Calculated properties

Q: What does PBEsol+DMFT give for tetragonal Nb2NiLaO7F in P4/mmm, #123?
A: The calculated band gap is 2.53 eV.

Q: What does HSE06+D3 give for monoclinic C16H10HgN4S4 in C2, #5 (pressurized to 1 GPa)?
A: The calculated band gap is 3.43 eV.

In the lab, unstrained Nb2Sr2O7 (layered perovskite, Cmc21) shows a band gap of 3.9 eV.
Q: What does DFT-HSE06 give for layered perovskite Nb2Sr2O7 in Cmc21, #36 (-1.5% (001) biaxial strain)?
A: The calculated band gap is 4.34 eV.

Task: estimate the HSEsol result for monoclinic beryllium zinc telluride (BeZnTe2) in Cm, #8.
Answer: calculated band gap 2.43 eV

Q: What does DFT-r2SCAN give for orthorhombic Mn-Co-Zn compound Mn5Co6Zn in Cmmm, #65?
A: The calculated band gap is 0.00 eV.

Q: What does DFT-r2SCAN give for orthorhombic Fe-Co-Pt-Ni compound Fe4Co2PtNi3 in Amm2, #38 (pressurized to 3 GPa)?
A: The calculated band gap is 0.00 eV.

Q: What does DFT-PBEsol give for trigonal NbSi2O6 in P-31m, #162 (+1.5% [0001] uniaxial strain, lateral dimensions fixed)?
A: The calculated band gap is 0.00 eV.

Q: What does DFT-r2SCAN give for trigonal hafnium vanadium indium carbide (HfV3In2C2) in P3m1, #156?
A: The calculated band gap is 0.00 eV.

Q: What does sX-LDA give for Mg2Cd2ZnS5 in P1 (P1 order with 50% unlike pairs)?
A: The calculated band gap is 2.63 eV.

Q: What does HISS give for Bi3S4 in R-3m (+1.6% biaxial strain in the (0001) plane, other dimensions held)?
A: The calculated band gap is 0.00 eV.

Q: What does DFT-HSE06 give for monoclinic AlGa6N2As5 in Cm, #8?
A: The calculated band gap is 0.87 eV.

As measured, unstrained HfB2 (P6/mmm) has a band gap of 0 eV (a metal, no gap).
Task: estimate the DFT-HSE06 result for AlB2-type HfB2 in P6/mmm, #191 (ε_[1-100] = +2%, uniaxial).
Answer: calculated band gap 0.00 eV

Task: estimate the BEEF-vdW result for monoclinic Fe-Ru-Co-Pt compound FeRu2Co2Pt4 in Cm, #8.
Answer: calculated band gap 0.00 eV

Q: What does DFT-PBEsol give for orthorhombic hafnium zirconium nitride (Hf2ZrN) in Cmmm, #65?
A: The calculated band gap is 0.00 eV.

Task: estimate the LAK result for trigonal KCsGe2Sb2 in P3m1, #156.
Answer: calculated band gap 0.28 eV

Q: What does DFT (LDA) give for hexagonal sodium niobium oxide (NaNbO2) in P-6m2, #187?
A: The calculated band gap is 1.22 eV.

Q: What does DFT-HSE06 give for rhombohedral indium nickel arsenide (In2Ni3As) in R-3m, #166?
A: The calculated band gap is 0.00 eV.

Q: What does v2-sregTM give for orthorhombic W-Co-Al compound WCo6Al5 in Cmmm, #65 (antiferromagnetic order between adjacent (001) planes)?
A: The calculated band gap is 0.00 eV.

Q: What does HSE12 give for rhombohedral molybdenum antimonide (Mo2Sb3) in R-3c, #167?
A: The calculated band gap is 0.00 eV.

Task: estimate the DFT-HSE06 result for tetragonal Mg-La-Ni-In compound MgLa2NiIn in P4/mmm, #123.
Answer: calculated band gap 0.00 eV

Task: estimate the PBEsol+DMFT result for orthorhombic W-Co-Ag compound W2CoAg in Pmm2, #25 (pressurized to 6 GPa).
Answer: calculated band gap 0.00 eV

Task: estimate the DFT-PBEsol result for trigonal Ag-Au-Ni-In compound AgAuNiIn in P3m1, #156.
Answer: calculated band gap 0.00 eV

Task: estimate the PBEsol+DMFT result for tetragonal Ru-Ir-Co compound Ru2Ir9Co in P4/mmm, #123 (+1.2% (001) biaxial strain).
Answer: calculated band gap 0.00 eV

Task: estimate the GW (G₀W₀@HSE06) result for monoclinic hafnium zirconium titanium oxide (Hf2ZrTiO8) in C2/m, #12.
Answer: calculated band gap 4.71 eV

Experimentally, unstrained FeCa2O3Cl (P4/nmm) has a band gap of 2.19 eV (ellipsometry).
Q: What does DFT-PBEsol give for tetragonal FeCa2O3Cl in P4/nmm, #129 (-1% (001) biaxial strain)?
A: The calculated band gap is 0.00 eV.

Q: What does DFT (LDA) give for monoclinic Cd3MgS2TeSe in Pm, #6 (lattice parameters set to MgZn3S2TeSe values)?
A: The calculated band gap is 0.99 eV.

Task: estimate the DFT-HSE06 result for Co3RuNi4Si4 in P-1 (+1% biaxial strain in the (100) plane).
Answer: calculated band gap 0.00 eV

Q: What does DFT-r2SCAN give for cubic Fe6GeO8 in Fm-3m, #225 (pressurized to 6 GPa)?
A: The calculated band gap is 0.56 eV.

Q: What does DFT-HSE06 give for orthorhombic scandium aluminum gallium oxide (Sc6AlGaO2) in Fmmm, #69 (-1.5% [010] uniaxial strain, lateral dimensions fixed)?
A: The calculated band gap is 0.00 eV.

Experiment gives GaMn3 (tetragonal DO22, I4/mmm) at ambient pressure a band gap of 0 eV (a metal, no gap).
Q: What does DFT (LDA) give for cubic Heusler GaMn3 (pressurized to 3 GPa)?
A: The calculated band gap is 0.00 eV.

Task: estimate the r2SCANh result for monoclinic Sn6H18F2N2Pd in C2/m, #12.
Answer: calculated band gap 3.50 eV

Q: What does r2SCAN0 give for trigonal PbGe2Se2Te in P3m1, #156?
A: The calculated band gap is 1.42 eV.